First-principles data

Experiment gives Rb2SnCl6 (Fm-3m) a volume of 28.94 Å³/atom (diffraction). We ran PBEsol on Rb2SnCl6 (space group P-3m1) and found that its mean atomic volume is 29.0 A^3/atom.

Experiment gives SnO2 (P42/mnm) a band gap of 3.6 eV (n-type). When pyrite-type SnO2 is calculated with MS1, the calculated direct gap E_g,dir is 1.630 eV.

When W2Mo2GeSi7 (space group P4mm) is calculated with BEEF-vdW, the DOS near E_F (about ±0.4 eV) is 0.139 states/eV per atom.

When Li2LuO6I (space group R-3) (at 8 GPa) is calculated with r²SCAN (remark: without LO-TO splitting), the highest optical phonon frequency at Γ is 801 cm⁻¹.

Experimentally, unstrained InP (F-43m) has a volume of 25.41 Å³/atom (diffraction). We ran PBEsol on NaCl-type InP (under uniaxial strain of -1.5% in the [111] direction) and found that its mean atomic volume is 20.2 A^3/atom.

When B2NP (space group P-4m2) (-2% uniaxial strain along [001]) is calculated with PBEsol, the strain energy E_s is 4.935 meV/atom and the stress along the uniaxial loading direction (positive for tension) is -9.030 GPa.

We ran r2SCAN+D3(BJ)-ATM on Ba2Cu2STeSe (space group Cm) and found that its calculated direct gap E_g,dir is 1.234 eV.

We ran PBEsol on InPO2S2 (space group P1) and found that its transverse wave speed c_T in a polycrystalline solid is 1.822 km/s and its Θ_D (elastic) is 218.5 K.

When InAlAsBi (space group Pmmn) (on the lattice of InAlAsSb) is calculated with r²SCAN, the DOS near E_F (about ±0.2 eV) is 0.322 states/eV per atom.

We ran PBEsol on PtAg2Cu3 (space group P2/m) and found that its bulk elastic modulus is 165 GPa.

We ran HSE06 on PdSeO4 (space group C2/c) and found that its calculated direct gap E_g,dir is 3.518 eV.

When Ca2CuZn3 (space group R-3m) is calculated with MACE-MPA-0 (machine-learned potential), the enthalpy of formation is -0.23 eV per atom.

When CdGeN2 (space group R-3m) is calculated with PBEsol (remark: without LO-TO splitting), the highest optical phonon frequency at Γ is 900 cm⁻¹.

We ran PET-OMat-S (machine-learned potential) on CoPtSi2 (space group Pmc21) and found that its polycrystalline shear modulus in the Voigt-Reuss-Hill approximation is 82.81 GPa, its VRH-averaged elastic modulus E is 215.8 GPa, its isotropic Poisson ratio (VRH) is 0.303, its v_L (polycrystal) is 5.533 km/s, its transverse wave speed c_T in a polycrystalline solid is 2.942 km/s and its Θ_D (elastic) is 411.4 K.

We ran PBEsol on CsAgTe (space group P-6m2) (remark: without LO-TO splitting) and found that its highest optical phonon frequency at Γ is 140 cm⁻¹.

We ran r²SCAN on Ta3C2 (space group P4/mbm) and found that its enthalpy of formation is -0.23 eV per atom.